DFT results

germanium-I
functional: HISS
theoretical widest DOS gap near the Fermi level EF: 1.353 eV
theoretical E_gap (HOMO-LUMO): 1.353 eV

thortveitite-type yttrium pyrosilicate
functional: DFT-LDA
theoretical widest DOS gap near the Fermi level EF: 4.825 eV
theoretical E_gap (HOMO-LUMO): 4.825 eV

PbGaBO4 (Pnma), neutral B vacancy, 28-atom cell
functional: GW (G0W0@r2SCAN)
theoretical widest DOS gap near the Fermi level EF: 1.429 eV
theoretical E_gap (HOMO-LUMO): 1.228 eV

ZrSnS3Se (Imm2)
functional: HSE06 hybrid DFT
theoretical widest DOS gap near the Fermi level EF: 0.740 eV
theoretical E_gap (HOMO-LUMO): 0.740 eV

ZrGeSiN₄ (I2₁2₁2₁, orthorhombic), Al_Ge defect, 1-in-4 replacement
functional: HSE06 hybrid DFT
theoretical widest DOS gap near the Fermi level EF: 2.773 eV
theoretical E_gap (HOMO-LUMO): 0.451 eV
net μ_spin per cell: 1 μB
largest local spin magnetic moment μ_spin: 0.301 μB

strontium orthostannate (Sr₂SnO₄) (P4₂/ncm, tetragonal), Mn_Sn defect, 1-in-4 replacement
functional: DD-RSH-CAM
theoretical widest DOS gap near the Fermi level EF: 4.522 eV
theoretical E_gap (HOMO-LUMO): 4.522 eV
net μ_spin per cell: 3 μB
largest local spin magnetic moment μ_spin: 3.031 μB
experiment: undoped Sr2SnO4 (Cmce): optical gap 4.6 eV (roughly, at an unstated temperature, by optical absorption)

Sc5In3N8 (P4mm), S substituting for N (site 8 of 8), 3.12% S
functional: DFT (PBEsol)
theoretical widest DOS gap near the Fermi level EF: 0.252 eV
theoretical E_gap (HOMO-LUMO): 0.000 eV

ordered Hf₀.₆Zr₀.₄S₀.₂Se₁.₈ (P3m1, trigonal)
functional: rVV10
theoretical widest DOS gap near the Fermi level EF: 0.353 eV
theoretical E_gap (HOMO-LUMO): 0.353 eV

In8P5As3 (P3m1), neutral In interstitial, 48-atom cell
functional: HSE06 hybrid DFT
theoretical widest DOS gap near the Fermi level EF: 0.455 eV
theoretical E_gap (HOMO-LUMO): 0.000 eV

ordered In₀.₈Al₀.₂P₀.₈As₀.₂ (I4̄m2, tetragonal), Zn_Al defect, 1-in-5 replacement
functional: HSE06 hybrid DFT
theoretical widest DOS gap near the Fermi level EF: 1.460 eV
theoretical E_gap (HOMO-LUMO): 0.000 eV

SbFeO₂F₂ (C2/c, monoclinic), Ge_Sb defect, 1-in-6 replacement
functional: r2SCAN+rVV10
theoretical widest DOS gap near the Fermi level EF: 1.382 eV
theoretical E_gap (HOMO-LUMO): 0.000 eV

low-pressure magnesium boron nitride, Ge_B defect, with 25% germanium
functional: r2SCAN0
remark: doubtful
theoretical widest DOS gap near the Fermi level EF: 1.101 eV
theoretical E_gap (HOMO-LUMO): 1.101 eV

ordered Mg₀.₂₅Cd₀.₂₅Hg₀.₅S (I4̄2m, tetragonal), Zn_Cd defect, 1-in-8 replacement
functional: GAM
theoretical widest DOS gap near the Fermi level EF: 1.176 eV
theoretical E_gap (HOMO-LUMO): 1.176 eV

thallium(I) orthoborate (Tl₃BO₃) (P6₃/m, hexagonal)
functional: DD-RSH-CAM
theoretical widest DOS gap near the Fermi level EF: 2.409 eV
theoretical E_gap (HOMO-LUMO): 2.409 eV

La₂OSeF₂ (R3̄m, rhombohedral), Bi_Se defect, with 16.7% bismuth
functional: r2SCAN+rVV10
theoretical widest DOS gap near the Fermi level EF: 1.171 eV
theoretical E_gap (HOMO-LUMO): 0.000 eV

Lu₄Hf₃O₁₂ (P1̄, triclinic), P_O defect (site 6 of 6), 1-in-24 replacement
functional: r2SCAN0
remark: doubtful
theoretical widest DOS gap near the Fermi level EF: 2.957 eV

MgHgSe2 (P21/m)
functional: HSE06 hybrid DFT
theoretical widest DOS gap near the Fermi level EF: 1.261 eV
theoretical E_gap (HOMO-LUMO): 1.261 eV

Sr₂Bi₂O₂Se₃ (C2/m, monoclinic), S_Se defect (10-fold site), 1-in-9 replacement
functional: r2SCAN meta-GGA
theoretical widest DOS gap near the Fermi level EF: 1.495 eV
theoretical E_gap (HOMO-LUMO): 1.495 eV

In₂GaAs₃ (P2₁, monoclinic), neutral Ga_In defect (site 1 of 2), supercell of 24 atoms
functional: HSE06 hybrid DFT
theoretical widest DOS gap near the Fermi level EF: 0.520 eV
theoretical E_gap (HOMO-LUMO): 0.520 eV

PtGeTe (Pca2₁, orthorhombic)
functional: HSE06 hybrid DFT
theoretical widest DOS gap near the Fermi level EF: 0.327 eV
theoretical E_gap (HOMO-LUMO): 0.327 eV

Li₂AgTlCl₆ (R3, rhombohedral), Al_Tl defect, 1-in-4 replacement
functional: PBEsol+D3
remark: doubtful
theoretical widest DOS gap near the Fermi level EF: 2.278 eV

Ba₂LaTaO₆ (R3̄, rhombohedral), Ca_Ta defect, 1-in-4 replacement
functional: PBE0
theoretical widest DOS gap near the Fermi level EF: 3.394 eV
theoretical E_gap (HOMO-LUMO): 1.813 eV
net μ_spin per cell: 3 μB
largest local spin magnetic moment μ_spin: 0.454 μB

Li₂TiTeO₆ (R3, rhombohedral), Na_Li defect (3-fold site), 1-in-8 replacement
functional: HSE06 hybrid DFT
theoretical widest DOS gap near the Fermi level EF: 3.952 eV
theoretical E_gap (HOMO-LUMO): 3.952 eV
experiment: undoped Li2TiTeO6 (Pnn2): band gap 3.67 eV

ordered CdSe₀.₃₇₅Te₀.₆₂₅ (Cm, monoclinic), neutral V_Te defect (site 1 of 3), supercell of 32 atoms
functional: DD-PBE0
theoretical widest DOS gap near the Fermi level EF: 1.478 eV
theoretical E_gap (HOMO-LUMO): 1.478 eV